AlN3Sc2, (10-10)-oriented film, ~8 Å slab cut parallel to {211} of the cubic parent structure, with Lu occupying the outermost Sc sites by r2SCAN+rVV10 => computed smallest direct gap 0.720 eV
(11-20)-oriented IPZn2 surface in P3m1, thickness t = 4.0 Å by GGA-PBEsol => computed smallest direct gap 3.122 eV
AlAs2Ga2P in P3m1 by GGA-PBEsol => computed smallest direct gap 1.023 eV
Ag2Se in P212121, (100) surface, 4.5 Å film by TPSS => computed smallest direct gap 1.403 eV [observed: bulk Ag2Se (P212121): band gap = 0.2 eV (polycrystal)]
SiO2 in Pna21, (010) surface, 10.6 Å film by GGA-PBE => computed smallest direct gap 3.790 eV [observed: bulk SiO2 (P42/mnm): optical gap = 8.75 eV (single crystal, 290 K, optical absorption threshold)]
N2SiZn in R3m by PBEsol+D3(BJ) => computed smallest direct gap 0.660 eV
(100)-oriented Al3As2Sb surface in I-4m2, thickness t = 4.2 Å by GGA-PBE => computed smallest direct gap 1.481 eV
CdZnSSe in P3m1 by PBE0@PBE => computed smallest direct gap 2.764 eV [observed: Cd0.5Zn0.5S0.5Se0.5 (wurtzite, P63mc): band gap = 2.45 eV (film, 300 K, optical transmission)]